Crystal, Space group, Case, Theory, Remark, Ionisation energy [eV], lab value
Al2NP, P3m1, "(11-20) surface plane, film 5.2 angstroms in thickness", PBEsol, -, 5.4, -
MgCdHg3S5, Imm2, "(100) surface, 4.1 Å film", PBEsol, -, 5.8, -
titanium tin oxide TiSnO4, Cmmm, "(010) surface plane, film 6.7 angstroms in thickness", LDA, -, 7.8, -
cubic TiS2, Fd-3m, "(001) surface, 12.0 Å film", r2SCAN, -, 6.0, -
In2Ga4SeS5, -, sheet, r2SCAN, doubtful, 6.3, -
InSbSeTe2, R3m, "sheet, 3 layers", revPBE+D3(BJ), doubtful, 5.1, -
Sb2SeTe2, Pm, "sheet, 2-layer slab", HSE06@PBE, doubtful, 5.0, -
magnesia, Fm-3m, "(001) surface plane, film 12.6 angstroms in thickness", PBEsol, -, 5.3, MgO (Fm-3m): ionisation energy 6.7 eV (MIES)
ordered In0.5Ga0.5P, Pmn2_1, "(100) surface plane, film 4.0 angstroms in thickness", PBE+D3(BJ), -, 5.5, -
aluminium phosphide, -, "(110) film, ~12 Å thick", PBE, -, 5.7, -
SnCd2Te3, I4/mmm, "(100) surface, 8.8 Å film", PBE, -, 4.8, -
GaAlNP, P3m1, "(11-20) surface plane, film 5.2 angstroms in thickness", PBE, -, 5.4, -
rutile titania, -, "(110) surface plane, film 6.4 angstroms in thickness", PW91, -, 7.3, ionisation energy 8.2 eV ((110) face)
SnGe4Si, Imm2, "(010) surface plane, slab thickness 6.2 Å, H-passivated", PBEsol, -, 4.5, -
ordered Ga0.2Al0.8P, R3m, "(11-20) surface plane, film 7.7 angstroms in thickness", PBEsol, -, 5.7, -
yttrium scandium silicide Y2Sc2Si3, P-6m2, "(11-20) surface plane, film 4.7 angstroms in thickness", r2SCAN, -, 3.5, -